Relaxed structures from a DFT study of Mo on Sb's site in Sb2Se3 (Pnma)

They can include metastable forms and reference structures, such as a clean host or a free molecule. Learned potentials proposed many of the starting structures, and made any amorphous part.

A periodic cell (MoSb23Se36, charge +3), relaxed in r2SCAN+rVV10 with forces of up to 0.19 eV/Å left:
60
Lattice="0 0 -11.609 0 -11.9659 0 -12.0115 0 0" pbc="T T T"
Sb -4.307 -4.956 -11.169
Sb -4.322 -8.953 -11.144
Sb -4.304 -0.962 -11.15
Se -10.564 -5.01 -10.938
Se -10.731 -9.229 -10.769
Se -10.832 -0.777 -10.803
Se -6.685 -8.945 -10.081
Se -6.658 -4.972 -10.056
Se -6.67 -0.99 -10.083
Sb -11.752 -7 -9.491
Sb -11.765 -2.985 -9.473
Se -3.442 -10.94 -9.383
Se -3.466 -6.972 -9.364
Se -3.451 -2.963 -9.376
Mo -11.068 -10.988 -9.167
Se -9.053 -11.009 -8.098
Se -9.456 -6.994 -8.143
Se -9.471 -3.003 -8.145
Sb -5.558 -10.924 -7.756
Sb -5.619 -6.94 -7.798
Sb -5.612 -2.948 -7.805
Se -0.37 -9.263 -7.665
Se -0.379 -0.729 -7.651
Se -0.566 -5.012 -7.451
Se -4.468 -8.928 -6.368
Se -4.514 -4.94 -6.393
Se -4.464 -0.953 -6.384
Sb -10.167 -5.013 -6.342
Sb -10.185 -8.831 -6.18
Sb -10.189 -1.187 -6.17
Sb -1.731 -10.962 -5.415
Sb -1.796 -6.932 -5.384
Sb -1.817 -3.075 -5.375
Se -7.631 -7.041 -5.185
Se -7.624 -2.971 -5.209
Se -7.587 -10.99 -5.112
Se -11.306 -7.011 -4.527
Se -11.33 -2.997 -4.502
Se -11.35 -10.979 -4.382
Sb -6.456 -8.998 -3.753
Sb -6.523 -5.004 -3.771
Sb -6.46 -1.008 -3.77
Se -2.504 -1.039 -3.664
Se -2.485 -8.932 -3.646
Se -2.367 -5.005 -3.626
Se -8.642 -8.961 -2.189
Se -8.657 -4.962 -2.195
Se -8.635 -1.007 -2.189
Sb -0.376 -0.97 -2.066
Sb -0.391 -9.042 -1.996
Sb -0.105 -5.003 -1.678
Se -5.442 -10.957 -1.49
Se -5.456 -6.931 -1.508
Se -5.441 -3.01 -1.481
Se -1.69 -11.001 -0.832
Se -1.523 -3.004 -0.699
Se -1.535 -6.971 -0.646
Sb -7.811 -10.973 -0.436
Sb -7.803 -6.975 -0.396
Sb -7.795 -2.98 -0.378

A periodic cell (MoSb23Se36, charge +1, atomic moments summing to 1.8 μB), relaxed in r2SCAN+rVV10 with forces of up to 0.11 eV/Å left:
60
Lattice="0 0 -11.609 0 -11.9659 0 -12.0115 0 0" pbc="T T T"
Sb -4.293 -8.948 -11.184
Sb -4.307 -4.963 -11.169
Sb -4.303 -0.979 -11.171
Se -10.478 -4.999 -11.044
Se -10.566 -9.017 -10.856
Se -10.628 -1.014 -10.876
Se -6.657 -8.969 -10.118
Se -6.671 -4.981 -10.106
Se -6.666 -0.991 -10.104
Mo -11.758 -10.986 -9.58
Sb -11.717 -6.993 -9.579
Sb -11.768 -3.027 -9.597
Se -3.502 -10.953 -9.365
Se -3.465 -6.975 -9.383
Se -3.47 -2.974 -9.377
Se -9.509 -10.993 -8.339
Se -9.518 -6.908 -8.098
Se -9.546 -3.095 -8.125
Se -0.559 -9.194 -7.754
Sb -5.616 -6.957 -7.769
Sb -5.625 -2.946 -7.767
Se -0.589 -0.793 -7.757
Sb -5.641 -10.936 -7.744
Se -0.721 -5.002 -7.151
Sb -10.253 -9.072 -6.482
Sb -10.28 -0.97 -6.51
Se -4.462 -8.944 -6.387
Se -4.462 -4.945 -6.415
Se -4.467 -0.95 -6.388
Sb -10.288 -4.998 -6.198
Se -7.618 -10.995 -5.209
Se -7.579 -7.011 -5.212
Sb -1.739 -6.954 -5.231
Se -7.585 -3.013 -5.22
Sb -1.754 -3.023 -5.229
Sb -1.787 -10.96 -5.129
Se -11.313 -10.982 -4.448
Se -11.305 -7.134 -4.403
Se -11.323 -2.865 -4.411
Sb -6.434 -9.005 -3.842
Sb -6.416 -5.004 -3.845
Sb -6.447 -1.014 -3.832
Se -2.417 -4.984 -3.526
Se -2.437 -9.057 -3.353
Se -2.46 -0.902 -3.364
Se -8.568 -4.984 -2.257
Se -8.598 -8.977 -2.242
Se -8.614 -1.001 -2.237
Sb -0.144 -8.923 -1.811
Sb -0.086 -4.962 -1.817
Sb -0.169 -1.004 -1.824
Se -5.428 -10.971 -1.507
Se -5.401 -6.976 -1.515
Se -5.409 -2.986 -1.513
Se -1.486 -6.913 -0.688
Se -1.513 -3.016 -0.707
Sb -7.79 -10.977 -0.428
Sb -7.775 -6.99 -0.44
Sb -7.786 -3 -0.436
Se -1.189 -10.948 -0.226

A periodic cell (MoSb23Se36, charge -1, atomic moments summing to 2 μB), relaxed in r2SCAN+rVV10 with forces of up to 0.14 eV/Å left:
60
Lattice="0 0 -11.609 0 -11.9659 0 -12.0115 0 0" pbc="T T T"
Se -1.397 -10.791 -11.597
Sb -4.297 -4.943 -11.179
Sb -4.309 -0.944 -11.152
Sb -4.281 -8.973 -11.131
Se -10.468 -5.011 -11.093
Se -10.593 -0.988 -10.994
Se -10.473 -8.997 -10.904
Se -6.701 -8.948 -10.108
Se -6.675 -4.963 -10.122
Se -6.692 -0.986 -10.116
Mo -11.612 -10.971 -9.611
Sb -11.717 -2.974 -9.636
Sb -11.732 -7.006 -9.535
Se -3.483 -6.958 -9.364
Se -3.488 -2.958 -9.375
Se -3.594 -10.94 -9.304
Se -9.414 -11.013 -8.217
Se -9.517 -3.112 -8.168
Se -9.51 -6.913 -8.112
Sb -5.774 -10.921 -7.758
Se -0.477 -9.173 -7.767
Sb -5.662 -6.938 -7.79
Sb -5.668 -2.928 -7.784
Se -0.534 -0.826 -7.795
Se -0.71 -5.023 -7.26
Sb -10.263 -0.99 -6.495
Sb -10.222 -9.088 -6.425
Se -4.528 -8.941 -6.424
Se -4.492 -4.925 -6.447
Se -4.521 -0.925 -6.423
Sb -10.326 -5.024 -6.2
Sb -1.744 -3.126 -5.28
Se -7.563 -6.995 -5.193
Sb -1.734 -7.023 -5.224
Se -7.571 -3.005 -5.208
Se -7.594 -10.984 -5.148
Sb -1.795 -10.976 -5.126
Se -11.296 -11.011 -4.504
Se -11.299 -7.117 -4.43
Se -11.36 -2.928 -4.386
Sb -6.36 -4.996 -3.852
Sb -6.388 -8.988 -3.821
Sb -6.4 -1.019 -3.831
Se -2.47 -5.048 -3.56
Se -2.446 -9.058 -3.391
Se -2.449 -0.94 -3.412
Se -8.571 -8.961 -2.254
Se -8.539 -4.965 -2.288
Se -8.58 -0.984 -2.256
Sb -0.143 -1.042 -1.895
Sb -0.092 -4.986 -1.762
Se -5.408 -10.943 -1.497
Sb -0.171 -9.052 -1.549
Se -5.389 -6.957 -1.52
Se -5.408 -2.971 -1.502
Se -1.529 -3.008 -0.737
Se -1.526 -6.936 -0.649
Sb -7.776 -6.962 -0.453
Sb -7.819 -2.984 -0.452
Sb -7.805 -10.95 -0.437

A periodic cell (MoSb23Se36, charge -1, atomic moments summing to 3 μB), relaxed in r2SCAN+rVV10 with forces of up to 0.13 eV/Å left:
60
Lattice="0 0 -11.609 0 -11.9659 0 -12.0115 0 0" pbc="T T T"
Sb -4.31 -8.957 -11.164
Sb -4.248 -4.954 -11.181
Sb -4.311 -0.94 -11.176
Se -10.469 -5.023 -11.092
Se -10.523 -9.05 -10.912
Se -10.553 -0.994 -10.944
Se -6.698 -8.953 -10.117
Se -6.673 -4.969 -10.112
Se -6.694 -0.977 -10.125
Mo -11.61 -11.008 -9.563
Sb -11.735 -7.002 -9.612
Sb -11.733 -3.002 -9.615
Se -3.491 -6.963 -9.368
Se -3.476 -2.957 -9.383
Se -3.575 -10.934 -9.337
Se -9.418 -11.008 -8.226
Se -9.523 -3.11 -8.153
Se -9.518 -6.914 -8.13
Se -0.518 -9.186 -7.754
Sb -5.675 -6.928 -7.808
Sb -5.65 -2.939 -7.798
Sb -5.732 -10.921 -7.745
Se -0.53 -0.846 -7.748
Se -0.719 -4.983 -7.193
Sb -10.248 -0.982 -6.453
Sb -10.241 -9.083 -6.446
Se -4.519 -8.929 -6.418
Se -4.489 -4.931 -6.443
Se -4.496 -0.929 -6.418
Sb -10.299 -5.034 -6.23
Se -7.595 -10.992 -5.16
Sb -1.778 -10.971 -5.177
Se -7.578 -6.995 -5.194
Sb -1.743 -7.017 -5.205
Sb -1.718 -3.067 -5.236
Se -7.572 -3.005 -5.209
Se -11.289 -11 -4.522
Se -11.31 -7.12 -4.423
Se -11.329 -2.903 -4.362
Sb -6.405 -8.985 -3.826
Sb -6.382 -5 -3.846
Sb -6.402 -1.02 -3.829
Se -2.456 -5.024 -3.544
Se -2.422 -9.068 -3.394
Se -2.453 -0.863 -3.383
Se -8.59 -8.957 -2.26
Se -8.557 -4.969 -2.277
Se -8.588 -0.997 -2.259
Sb -0.153 -4.989 -1.759
Sb -0.178 -0.839 -1.786
Sb -0.124 -9.139 -1.663
Se -5.422 -10.95 -1.501
Se -5.389 -6.956 -1.524
Se -5.395 -2.973 -1.504
Se -1.531 -2.999 -0.708
Se -1.535 -6.926 -0.62
Sb -7.83 -10.965 -0.461
Sb -7.779 -6.946 -0.446
Sb -7.785 -2.998 -0.434
Se -1.395 -10.968 -0.113

A periodic cell (MoSb23Se36, charge -3, atomic moments summing to 2 μB), relaxed in r2SCAN+rVV10 with forces of up to 0.12 eV/Å left:
60
Lattice="0 0 -11.609 0 -11.9659 0 -12.0115 0 0" pbc="T T T"
Se -1.386 -11.058 -11.584
Sb -4.275 -4.874 -11.198
Sb -4.097 -0.882 -11.174
Sb -4.293 -8.906 -11.145
Se -10.381 -5.145 -11.039
Se -10.5 -1.094 -10.988
Se -10.461 -9.037 -10.854
Se -6.696 -8.902 -10.101
Se -6.657 -4.918 -10.125
Se -6.605 -0.92 -10.146
Sb -11.833 -3.049 -9.76
Mo -11.56 -11.08 -9.643
Sb -11.785 -7.016 -9.48
Se -3.593 -10.879 -9.285
Se -3.538 -6.916 -9.333
Se -3.51 -2.906 -9.339
Se -9.381 -11.093 -8.239
Se -9.551 -3.168 -8.194
Se -9.501 -6.945 -8.106
Se -0.48 -9.282 -7.877
Se -0.527 -0.905 -7.872
Sb -5.824 -10.891 -7.831
Sb -5.754 -6.881 -7.808
Sb -5.736 -2.854 -7.824
Se -0.784 -4.947 -7.274
Sb -10.252 -9.156 -6.455
Se -4.619 -8.899 -6.45
Se -4.564 -4.868 -6.468
Sb -10.305 -1.09 -6.503
Se -4.57 -0.88 -6.437
Sb -10.353 -5.029 -6.265
Sb -1.896 -7.12 -5.275
Sb -1.764 -3.278 -5.268
Se -7.6 -6.949 -5.167
Se -7.599 -2.96 -5.179
Sb -1.862 -10.99 -5.053
Se -7.625 -10.946 -5.13
Se -11.386 -7.206 -4.66
Se -11.331 -11.042 -4.542
Se -11.381 -2.953 -4.406
Sb -6.349 -8.966 -3.89
Sb -6.332 -4.961 -3.887
Sb -6.38 -0.983 -3.851
Se -2.466 -5.198 -3.569
Se -2.51 -8.989 -3.45
Se -2.568 -0.824 -3.295
Se -8.543 -8.909 -2.257
Se -8.507 -4.907 -2.269
Se -8.542 -0.933 -2.233
Sb -11.727 -5.615 -1.668
Sb -11.75 -8.575 -1.56
Sb -0.353 -0.895 -1.619
Se -5.371 -10.894 -1.504
Se -5.361 -6.891 -1.512
Se -5.358 -2.913 -1.491
Se -1.532 -2.95 -0.605
Sb -7.781 -6.882 -0.48
Sb -7.772 -10.902 -0.429
Se -1.604 -7.033 -0.445
Sb -7.756 -2.869 -0.41

A periodic cell (MoSb23Se36, charge -2, atomic moments summing to 2.5 μB), relaxed in r2SCAN+rVV10:
60
Lattice="0 0 -11.609 0 -11.9659 0 -12.0115 0 0" pbc="T T T"
Se -1.397 -11.08 -11.587
Sb -4.292 -8.913 -11.153
Sb -4.292 -4.891 -11.22
Sb -4.119 -0.896 -11.166
Se -10.382 -5.129 -10.975
Se -10.498 -1.059 -10.959
Se -10.476 -9.039 -10.85
Se -6.691 -8.896 -10.119
Se -6.662 -4.918 -10.141
Se -6.628 -0.931 -10.15
Sb -11.798 -2.993 -9.679
Mo -11.605 -11.078 -9.593
Sb -11.719 -7.083 -9.456
Se -3.529 -6.919 -9.353
Se -3.513 -2.917 -9.353
Se -3.604 -10.884 -9.29
Se -9.412 -11.052 -8.242
Se -9.529 -3.137 -8.168
Se -9.492 -6.967 -8.079
Sb -5.843 -10.913 -7.854
Se -0.513 -9.28 -7.8
Sb -5.744 -6.874 -7.844
Sb -5.732 -2.865 -7.846
Se -0.529 -0.883 -7.814
Se -0.74 -4.97 -7.28
Se -4.638 -8.896 -6.467
Se -4.57 -4.867 -6.467
Sb -10.281 -1.06 -6.459
Sb -10.27 -9.165 -6.395
Se -4.583 -0.879 -6.449
Sb -10.337 -5.009 -6.245
Sb -1.905 -7.118 -5.26
Sb -1.78 -3.199 -5.275
Se -7.604 -6.949 -5.188
Se -7.599 -2.968 -5.188
Se -7.625 -10.957 -5.141
Sb -1.87 -11.014 -5.095
Se -11.404 -7.19 -4.631
Se -11.349 -11.044 -4.526
Se -11.371 -2.937 -4.459
Sb -6.337 -8.951 -3.941
Sb -6.349 -4.962 -3.891
Sb -6.38 -0.983 -3.851
Se -2.437 -5.141 -3.587
Se -2.513 -9.034 -3.47
Se -2.55 -0.916 -3.357
Se -8.538 -8.915 -2.269
Se -8.527 -4.908 -2.284
Se -8.561 -0.943 -2.257
Sb -11.69 -8.509 -1.6
Sb -11.734 -5.559 -1.604
Sb -0.346 -0.931 -1.575
Se -5.37 -10.897 -1.518
Se -5.364 -6.907 -1.521
Se -5.355 -2.917 -1.514
Se -1.535 -2.973 -0.575
Sb -7.742 -10.925 -0.46
Se -1.596 -7.04 -0.471
Sb -7.784 -6.894 -0.507
Sb -7.746 -2.879 -0.438

A periodic cell (MoSb23Se36, atomic moments summing to 2.5 μB), relaxed in r2SCAN+rVV10 with forces of up to 0.10 eV/Å left:
60
Lattice="0 0 -11.609 0 -11.9659 0 -12.0115 0 0" pbc="T T T"
Sb -4.311 -8.96 -11.159
Sb -4.315 -4.96 -11.173
Sb -4.311 -0.962 -11.153
Se -10.473 -5.015 -11.077
Se -10.535 -9.003 -10.915
Se -10.559 -1.007 -10.943
Se -6.692 -8.957 -10.112
Se -6.679 -4.978 -10.113
Se -6.692 -0.994 -10.11
Mo -11.599 -10.994 -9.594
Sb -11.704 -7.013 -9.57
Sb -11.721 -2.987 -9.601
Se -3.483 -6.97 -9.373
Se -3.481 -2.971 -9.373
Se -3.556 -10.948 -9.341
Se -9.419 -10.993 -8.226
Se -9.504 -6.911 -8.104
Se -9.518 -3.095 -8.131
Sb -5.715 -10.931 -7.754
Sb -5.64 -6.949 -7.773
Sb -5.644 -2.943 -7.773
Se -0.531 -0.82 -7.758
Se -0.52 -9.179 -7.743
Se -0.706 -4.99 -7.174
Sb -10.245 -0.969 -6.472
Sb -10.24 -9.076 -6.44
Se -4.495 -8.945 -6.404
Se -4.472 -4.939 -6.423
Se -4.495 -0.939 -6.407
Sb -10.29 -5.016 -6.199
Sb -1.739 -6.968 -5.253
Se -7.6 -10.998 -5.164
Sb -1.781 -10.958 -5.17
Se -7.576 -7.005 -5.199
Se -7.574 -3.015 -5.207
Sb -1.736 -3.021 -5.232
Se -11.308 -10.992 -4.476
Se -11.321 -7.102 -4.403
Se -11.333 -2.901 -4.359
Sb -6.414 -8.995 -3.828
Sb -6.39 -5.006 -3.843
Sb -6.415 -1.026 -3.826
Se -2.433 -4.995 -3.545
Se -2.457 -9.059 -3.405
Se -2.479 -0.894 -3.399
Se -8.591 -8.97 -2.253
Se -8.568 -4.982 -2.281
Se -8.593 -1.001 -2.253
Sb -0.099 -4.978 -1.82
Sb -0.217 -0.963 -1.796
Sb -0.203 -8.991 -1.733
Se -5.424 -10.964 -1.495
Se -5.398 -6.97 -1.513
Se -5.403 -2.985 -1.508
Se -1.519 -6.938 -0.685
Se -1.523 -3.005 -0.717
Sb -7.789 -6.976 -0.455
Sb -7.799 -3.006 -0.451
Sb -7.801 -10.973 -0.439
Se -1.328 -10.954 -0.199

A periodic cell (MoSb23Se36, charge +2, atomic moments summing to 0.9 μB), relaxed in r2SCAN+rVV10 with forces of up to 0.19 eV/Å left:
60
Lattice="0 0 -11.609 0 -11.9659 0 -12.0115 0 0" pbc="T T T"
Sb -4.294 -4.952 -11.157
Sb -4.305 -0.958 -11.154
Sb -4.317 -8.951 -11.148
Se -10.525 -5.02 -10.955
Se -10.749 -9.257 -10.801
Se -10.828 -0.766 -10.799
Se -6.683 -8.942 -10.087
Se -6.658 -4.969 -10.065
Se -6.673 -0.988 -10.09
Sb -11.75 -7.071 -9.557
Sb -11.776 -2.968 -9.545
Se -3.44 -10.937 -9.386
Se -3.463 -6.97 -9.362
Se -3.451 -2.957 -9.368
Mo -11.068 -10.994 -9.082
Se -9.023 -10.984 -8.079
Se -9.483 -6.997 -8.132
Se -9.496 -3.018 -8.143
Sb -5.554 -10.925 -7.754
Sb -5.623 -6.939 -7.799
Sb -5.616 -2.941 -7.796
Se -0.389 -9.254 -7.612
Se -0.401 -0.752 -7.614
Se -0.592 -5.012 -7.369
Se -4.457 -8.924 -6.383
Se -4.499 -4.937 -6.404
Se -4.451 -0.952 -6.386
Sb -10.19 -5.013 -6.346
Sb -10.201 -8.828 -6.156
Sb -10.204 -1.2 -6.171
Sb -1.72 -10.968 -5.387
Sb -1.769 -6.899 -5.401
Sb -1.779 -3.093 -5.39
Se -7.598 -7.038 -5.188
Se -7.597 -2.975 -5.205
Se -7.558 -10.992 -5.111
Se -11.308 -7.017 -4.481
Se -11.316 -2.986 -4.468
Se -11.344 -10.983 -4.348
Sb -6.421 -8.996 -3.757
Sb -6.483 -5.005 -3.786
Sb -6.435 -1.014 -3.765
Se -2.478 -8.926 -3.641
Se -2.362 -4.994 -3.628
Se -2.491 -1.06 -3.643
Se -8.619 -8.957 -2.208
Se -8.625 -4.964 -2.216
Se -8.624 -1.005 -2.202
Sb -0.392 -9.034 -1.998
Sb -0.373 -0.941 -2.045
Sb -0.095 -4.995 -1.67
Se -5.451 -10.957 -1.473
Se -5.44 -6.929 -1.501
Se -5.434 -3.007 -1.476
Se -1.705 -10.984 -0.823
Se -1.542 -6.955 -0.663
Se -1.516 -3.005 -0.683
Sb -7.835 -10.965 -0.438
Sb -7.795 -6.971 -0.403
Sb -7.797 -2.982 -0.385

A periodic cell (MoSb23Se36, charge +3), relaxed in r2SCAN+rVV10 with forces of up to 0.12 eV/Å left:
60
Lattice="0 0 -11.609 0 -11.9659 0 -12.0115 0 0" pbc="T T T"
Sb -4.281 -4.97 -11.255
Sb -4.145 -8.895 -11.08
Se -10.444 -9.01 -10.988
Se -10.483 -5.032 -11.024
Se -10.468 -1.042 -10.988
Sb -4.147 -1.048 -11.04
Se -6.743 -9.207 -10.432
Se -6.743 -0.745 -10.407
Se -6.699 -5.006 -10.179
Sb -11.662 -10.99 -9.667
Sb -11.661 -3.015 -9.651
Sb -11.636 -7.015 -9.644
Se -3.503 -10.969 -9.267
Se -3.567 -7.029 -9.307
Se -3.594 -2.95 -9.28
Se -9.532 -10.979 -8.034
Se -9.507 -6.982 -8.029
Se -9.53 -3.011 -8.037
Sb -5.755 -10.95 -7.786
Sb -5.794 -6.967 -7.727
Sb -5.834 -3 -7.722
Se -0.673 -8.959 -7.286
Se -0.673 -4.982 -7.269
Se -0.678 -1.003 -7.292
Se -4.533 -4.972 -6.531
Se -4.555 -8.968 -6.386
Se -4.598 -0.978 -6.39
Sb -10.319 -1.009 -6.253
Sb -10.315 -8.99 -6.25
Sb -10.311 -4.996 -6.235
Sb -1.741 -6.959 -5.36
Sb -1.746 -2.974 -5.365
Sb -1.738 -10.949 -5.34
Se -7.62 -10.978 -5.199
Se -7.544 -6.993 -5.091
Se -7.565 -3.007 -5.126
Se -11.382 -10.97 -4.289
Se -11.408 -6.963 -4.262
Se -11.405 -3.005 -4.276
Sb -6.286 -9.012 -3.997
Sb -6.309 -0.988 -4.011
Sb -6.307 -4.984 -3.699
Se -2.598 -4.968 -3.564
Se -2.519 -0.983 -3.55
Se -2.506 -8.958 -3.547
Se -8.515 -4.973 -2.218
Se -8.297 -9.265 -2.035
Sb -0.366 -8.942 -1.956
Sb -0.466 -4.96 -1.989
Sb -0.377 -0.974 -1.954
Se -8.304 -0.731 -2.006
Se -5.123 -10.988 -1.778
Se -5.284 -6.956 -1.487
Se -5.302 -3.014 -1.486
Mo -7.123 -10.967 -0.682
Se -1.536 -10.928 -0.583
Se -1.589 -6.974 -0.574
Se -1.605 -2.917 -0.576
Sb -7.689 -6.978 -0.439
Sb -7.694 -2.988 -0.428

A periodic cell (MoSb23Se36, charge +1, atomic moments summing to 1.7 μB), relaxed in r2SCAN+rVV10 with forces of up to 0.10 eV/Å left:
60
Lattice="0 0 -11.609 0 -11.9659 0 -12.0115 0 0" pbc="T T T"
Sb -4.321 -4.953 -11.202
Sb -4.144 -0.995 -11.187
Sb -4.264 -8.93 -11.095
Se -10.435 -9.059 -10.99
Se -10.489 -5.047 -10.991
Se -10.471 -1.067 -10.956
Se -6.658 -0.794 -10.384
Se -6.787 -9.134 -10.33
Se -6.677 -4.964 -10.099
Sb -11.67 -11.022 -9.636
Sb -11.642 -7.05 -9.647
Sb -11.685 -3.048 -9.619
Se -3.551 -7.02 -9.361
Se -3.483 -10.961 -9.342
Se -3.552 -2.921 -9.335
Se -9.495 -7.014 -8.05
Se -9.517 -3.033 -8.051
Se -9.518 -11.002 -8.037
Sb -5.677 -10.938 -7.763
Sb -5.737 -2.979 -7.768
Sb -5.742 -6.956 -7.724
Se -0.655 -8.991 -7.278
Se -0.66 -5.013 -7.282
Se -0.662 -1.021 -7.291
Se -4.511 -4.957 -6.503
Se -4.48 -8.94 -6.446
Se -4.536 -0.97 -6.377
Sb -10.285 -5.029 -6.253
Sb -10.292 -1.042 -6.252
Sb -10.285 -9.01 -6.247
Sb -1.735 -10.967 -5.337
Sb -1.738 -6.99 -5.347
Sb -1.74 -2.993 -5.339
Se -7.562 -10.939 -5.199
Se -7.541 -6.975 -5.158
Se -7.581 -2.956 -5.141
Se -11.363 -10.993 -4.305
Se -11.379 -6.989 -4.292
Se -11.373 -3.029 -4.304
Sb -6.323 -8.958 -3.858
Sb -6.38 -0.955 -3.904
Sb -6.4 -4.963 -3.737
Se -2.489 -8.984 -3.539
Se -2.549 -4.994 -3.548
Se -2.489 -1.002 -3.536
Se -8.58 -4.954 -2.261
Se -8.383 -9.12 -2.137
Sb -0.311 -8.958 -1.98
Sb -0.388 -4.985 -1.978
Sb -0.318 -0.993 -1.961
Se -8.423 -0.752 -2.037
Se -5.228 -10.973 -1.645
Se -5.373 -6.939 -1.489
Se -5.361 -2.983 -1.503
Mo -7.338 -10.928 -0.558
Se -1.488 -10.949 -0.614
Se -1.545 -6.992 -0.61
Se -1.547 -2.96 -0.606
Sb -7.786 -6.966 -0.476
Sb -7.736 -2.917 -0.408

A periodic cell (MoSb23Se36, charge -1, atomic moments summing to 2.1 μB), relaxed in r2SCAN+rVV10 with forces of up to 0.21 eV/Å left:
60
Lattice="0 0 -11.609 0 -11.9659 0 -12.0115 0 0" pbc="T T T"
Sb -4.217 -8.976 -11.291
Sb -4.141 -0.963 -11.262
Sb -4.3 -4.95 -11.169
Se -10.462 -9.071 -10.981
Se -10.514 -5.035 -10.975
Se -10.494 -1.043 -10.995
Se -6.705 -9.088 -10.328
Se -6.716 -0.789 -10.335
Se -6.665 -4.979 -10.086
Sb -11.733 -11.021 -9.604
Sb -11.668 -7.05 -9.619
Sb -11.729 -3.023 -9.632
Se -3.454 -10.94 -9.422
Se -3.523 -7.012 -9.399
Se -3.552 -2.92 -9.372
Se -9.538 -11.014 -8.069
Se -9.481 -7.027 -8.078
Se -9.531 -3.01 -8.079
Sb -5.623 -10.935 -7.813
Sb -5.655 -6.956 -7.794
Sb -5.719 -2.954 -7.769
Se -0.637 -8.996 -7.298
Se -0.638 -5.015 -7.335
Se -0.659 -1.02 -7.277
Se -4.523 -4.94 -6.476
Se -4.46 -8.948 -6.44
Se -4.487 -0.954 -6.446
Sb -10.272 -5.032 -6.278
Sb -10.272 -1.04 -6.259
Sb -10.262 -9.009 -6.25
Sb -1.726 -10.967 -5.328
Sb -1.747 -6.988 -5.343
Sb -1.741 -2.986 -5.311
Se -7.546 -10.98 -5.184
Se -7.583 -7.024 -5.128
Se -7.579 -2.938 -5.129
Se -11.348 -10.98 -4.306
Se -11.36 -6.989 -4.344
Se -11.352 -3.035 -4.327
Sb -6.401 -9.005 -3.782
Sb -6.362 -0.979 -3.793
Sb -6.454 -4.987 -3.747
Se -2.463 -8.959 -3.531
Se -2.491 -4.999 -3.522
Se -2.472 -1.005 -3.533
Se -8.597 -4.95 -2.226
Se -8.492 -9.13 -2.102
Se -8.457 -0.791 -2.073
Sb -0.261 -8.929 -1.963
Sb -0.295 -5.005 -1.949
Sb -0.281 -0.998 -1.915
Se -5.288 -10.967 -1.51
Se -5.386 -6.937 -1.514
Se -5.378 -2.988 -1.511
Se -1.495 -10.943 -0.637
Se -1.529 -6.984 -0.61
Se -1.561 -2.932 -0.6
Mo -7.505 -10.94 -0.423
Sb -7.781 -7.019 -0.43
Sb -7.765 -2.875 -0.4

A periodic cell (MoSb23Se36, charge -3), relaxed in r2SCAN+rVV10 with forces of up to 0.16 eV/Å left:
60
Lattice="0 0 -11.609 0 -11.9659 0 -12.0115 0 0" pbc="T T T"
Sb -4.039 -8.996 -11.312
Sb -4.034 -0.949 -11.269
Sb -4.32 -4.951 -11.148
Se -10.514 -9.042 -10.994
Se -10.524 -5.038 -10.959
Se -10.516 -1.028 -10.981
Se -6.771 -9.159 -10.421
Se -6.728 -0.744 -10.377
Se -6.695 -4.992 -10.121
Sb -11.746 -3.01 -9.652
Sb -11.774 -11.008 -9.619
Sb -11.758 -7.05 -9.61
Se -3.454 -10.92 -9.418
Se -3.572 -7.039 -9.404
Se -3.564 -2.925 -9.371
Se -9.553 -10.985 -8.097
Se -9.526 -7.014 -8.103
Se -9.537 -2.995 -8.094
Sb -5.646 -10.891 -7.789
Sb -5.683 -7.08 -7.721
Sb -5.696 -2.956 -7.673
Se -0.646 -8.998 -7.299
Se -0.662 -5.012 -7.34
Se -0.671 -0.998 -7.307
Se -4.539 -4.984 -6.465
Se -4.443 -8.999 -6.427
Se -4.484 -0.973 -6.446
Sb -10.244 -8.974 -6.284
Sb -10.3 -4.987 -6.267
Sb -10.285 -1.018 -6.274
Sb -1.73 -10.959 -5.307
Sb -1.753 -6.979 -5.314
Sb -1.798 -2.996 -5.342
Se -7.564 -10.983 -5.193
Se -7.581 -7.071 -5.111
Se -7.58 -2.933 -5.121
Se -11.348 -6.97 -4.355
Se -11.357 -3.01 -4.37
Se -11.346 -10.974 -4.294
Sb -6.424 -9.041 -3.767
Sb -6.386 -4.989 -3.783
Sb -6.362 -0.991 -3.809
Se -2.461 -8.955 -3.516
Se -2.464 -4.973 -3.522
Se -2.464 -1.02 -3.533
Se -8.542 -4.935 -2.244
Se -8.483 -9.204 -2.052
Sb -0.241 -1.013 -1.956
Se -8.438 -0.767 -2.049
Sb -0.237 -8.902 -1.905
Sb -0.223 -4.948 -1.926
Se -5.368 -6.954 -1.549
Se -5.371 -2.991 -1.508
Se -5.32 -10.977 -1.411
Se -1.495 -10.926 -0.668
Se -1.535 -6.93 -0.641
Se -1.552 -2.937 -0.619
Sb -7.74 -7.035 -0.454
Sb -7.753 -2.878 -0.414
Mo -7.488 -10.961 -0.329
